Q: What does r²SCAN+rVV10 give for RhSbO4 in I41md?
A: The cell volume per atom is 11 Å³ per atom.

Task: estimate the r²SCAN+rVV10 with independent particles and HSE06's gap, where absorption reaches 1 per μm result for HeAlF3 in Pm-3m (gap: HSE06, wavelength: 157, thickness: 500) (remark: by direct transitions alone, 0.83 eV above the indirect gap).
Answer: absorption onset (α = 1 μm⁻¹) 12.08 eV

Task: estimate the r²SCANh result for Cu2MgSiS4 in Pmn21.
Answer: cell volume per atom 19 Å³ per atom
Experiment gives it a volume of 18.83 Å³/atom (293 K, diffraction).

Task: estimate the the RPA on formation and cohesion (on PBEsol's orbitals) result for LiCaAs in P-62m.
Answer: ACFDT-RPA formation energy -1.16 eV/atom and RPA cohesive energy 3.09 eV/atom

Task: estimate the r2SCAN result for VMo3Ni2B4 in Amm2.
Answer: magnetic moment per atom 0.0 Bohr magnetons per atom

Q: What does r2SCAN give for ThHfN3 in Pbam?
A: The magnetic moment per atom is 0.0 Bohr magnetons per atom.

Task: estimate the HSE06 result for Sr4CaO5 in R-3m.
Answer: magnetic moment per atom 0.0 Bohr magnetons per atom

Task: estimate the DD-r²SCANH with spin-orbit coupling result for fergusonite LaNbO4 in C2/c.
Answer: E_g^dir − E_g (DD-r2SCANH) 0.08 eV